Simulation summary

Crystal	Symmetry	System	Functional	Remark	Result	experimental value
SnSi8C	R3m	uniaxially strained by -1.6% along [11-20]	DFT-HSE06	-	density of states within about 0.2 eV of the Fermi energy 0.094 states/eV per atom; strain energy 1.580 meV/atom; uniaxial stress (tension positive) -1.878 GPa	-
MgHgSe2	P-4m2	-	PET-OMat-S (machine-learned potential)	-	G_Hill 15.16 GPa; Young's modulus E in the Hill approximation 40.66 GPa; C11 67.90 GPa; C12 24.68 GPa; C13 36.72 GPa; C33 51.66 GPa	-
Co2Pd2Pt	I4mm	-	DFT-r2SCAN	-	density of states within about 0.2 eV of the Fermi energy 0.841 states/eV per atom; spin polarisation near the Fermi level -60.99 %; largest on-site spin moment 2.175 μ_B; orbital magnetic moment of the most magnetic element 0.077 μ_B	-
C4H20Cl6Ir2O6	P-1	-	SevenNet-0+D3(BJ) (machine-learned potential)	-	mean atomic volume 11.1 Å³ per atom	-
AgAlTe2	I-42d	at 3 GPa	DFT-HSE06	-	lattice parameter a 6.265 Å; lattice constant c 11.85 Å; volumetric mass density 5.571 g cm⁻³; average nearest-neighbor distance 2.628 Å; shortest Al–neighbor distance in the first coordination shell 2.589 Å; maximum distance from Al to its first-shell neighbors 2.589 Å	AgAlTe2 (chalcopyrite, I-42d) at ambient pressure: a = 6.309, c = 11.85 Å (298 K)
lanthanum hafnium oxide	C2/m	-	DFT-r2SCAN	-	⟨dNN⟩ (Hf site, 4-fold coordination) 1.977 Å	-
FrMnBi	P4/nmm	-	SCAN0	-	calculated energy gap 1.61 eV	-
LiZrRhSn	F-43m	-	DFT-r2SCAN	-	frequency of the lowest Γ-point optical mode (negative values denote imaginary frequencies) 167.7 cm-1	-
VRu2Ga	Pm-3m	-	PET-MAD-S 1.6 (machine-learned potential)	-	bulk modulus K 208 GPa	-
elemental bromine	I4/mmm	-	HSE06+D3(BJ)	-	mean atomic volume 27.3 Å³ per atom	Br (Cmce): volume = 32.99 Å³/atom (170 K, diffraction)
Ta3Co7MoAl	P3m1	-	EAM (force field)	-	bulk modulus K 163 GPa	-
NiPt3Si8	Pm-3m	(110) plane strained biaxially by +2.4%, remaining dimensions unchanged	DFT-PBEsol	doubtful	optical constant n at 589 nm 3.693; imaginary part of the refractive index at 589 nm 2.207	-
MnAu4Cd3	I4/mmm	-	DFT-r2SCAN	doubtful: it includes the strain energy of another functional's geometry	formation energy from the elements -0.22 eV atom⁻¹	-
MnPt3	P63/mmc	-	PET-OMat-S (machine-learned potential)	-	bulk modulus K 197 GPa	-
Nb8CuNi3Pt12	R-3m	-	DFT-r2SCAN	-	calculated energy gap 0.00 eV	-
Au2SnSb2	R-3m	biaxially strained by +3% in the (0001) plane	MS1	-	density of states within about 0.2 eV of the Fermi energy 0.492 states/eV per atom	-